Computed values

formula, symmetry, system, method, remark, highest zone-center phonon frequency [cm⁻¹], experimental value
tetragonal Ta3W2Nb, P4/mmm, -, SG4, without LO-TO splitting, 212, -
Rb2LuGaBr6, R-3, -, PET-OMAD-S (machine-learned potential), without LO-TO splitting, 157, -
tetragonal LaSb2O4Br, P4/mmm, -, vdW-DF-cx, without LO-TO splitting, 508, -
trigonal Ge6SSe4Te, P3m1, -, PBEsol, without LO-TO splitting, 237, -
Pb3SnSe2Te2, R3m, -, PET-MAD-S 1.6 (machine-learned potential), without LO-TO splitting, 149, -
CdTiTeO6, P312, on the lattice of MgTiTeO6, PBEsol, without LO-TO splitting, 712, -
HfZrV2Si2, I4mm, -, HSE06, without LO-TO splitting, 387, -
trigonal Ga2AlBN4, P3m1, -, HSE06, without LO-TO splitting, 1135, -
cubic Fr2MoAgBr6, Fm-3m, -, optPBE-vdW, without LO-TO splitting, 195, -
monoclinic InAl2NAs2, Cm, -, SevenNet-0 (machine-learned potential), doubtful: it relaxed to a cell whose proportions differ from the given one's by over 8%; without LO-TO splitting, 560, -
rhombohedral InAl3PSb3, R3m, -, r2SCAN, without LO-TO splitting, 422, -
orthorhombic PtNiGeSi, Pmm2, at 5 GPa, HSE06, without LO-TO splitting, 416, -
KNaAg2C4N4, P2/m, at 2 GPa, r2SCAN, without LO-TO splitting, 2213, -
tetragonal Zn2SnPbSb4, I-4, -, r2SCAN, without LO-TO splitting, 198, -
Mg5S4Te, I-4m2, +0.75% biaxial strain in the (001) plane, HSE06, without LO-TO splitting, 385, -
trigonal RbCdTlCl6, P312, -, PET-MAD-S 1.6 (machine-learned potential), without LO-TO splitting, 236, -
rhombohedral KHCl2, R-3m, -, HSE06, without LO-TO splitting, 795, -
triclinic MgZn2In2Se6, P1, -2% biaxial strain in the (100) plane, PBEsol, without LO-TO splitting, 317, -
Ac2SH4, R-3m, -, r2SCAN, without LO-TO splitting, 1100, -
monoclinic Ca3Al2As4, C2/c, "+2.4% biaxial strain in the (010) plane, other dimensions held", HSE06, without LO-TO splitting, 356, -
rutile niobium(IV) oxide, P42/mnm, -, MACE-MPA-0 (machine-learned potential), without LO-TO splitting, 534, -
CdHgZn2Se4, R3m, -, SevenNet-0 (machine-learned potential), without LO-TO splitting, 202, -
trigonal Zn4STe3, P3m1, -, PBEsol, without LO-TO splitting, 304, -
orthorhombic Cr2Ir, Cmcm, +2.25% shear strain between [100] and [010], r2SCAN, without LO-TO splitting, 279, -
cubic LiAgIn2, Fm-3m, -, GAM, without LO-TO splitting, 305, -
Ti6O, P-31m, "+2% uniaxial strain along [11-20], other dimensions held", r2SCAN, without LO-TO splitting, 493, -
trigonal zinc monoselenide, P3m1, -, PBEsol, without LO-TO splitting, 244, "ZnSe (zinc blende, F-43m): highest zone-centre phonon 205 cm⁻¹ (powder, 300 K, Raman scattering)"
AuInPd2, P4/mmm, -, HSE06, without LO-TO splitting, 165, -
rhombohedral MgZn4Se2Te3, R3m, -1% uniaxial strain along [1-100], PBEsol, without LO-TO splitting, 303, -
BaPdZn2, R-3m, +1.2% biaxial strain in the (0001) plane, optB88-vdW, without LO-TO splitting, 182, -
rhombohedral LiGeAs, R-3m, on the lattice of LiSnAs, rVV10, without LO-TO splitting, 273, -
tetragonal Pd4GeSi, P4mm, -, PBEsol, without LO-TO splitting, 413, -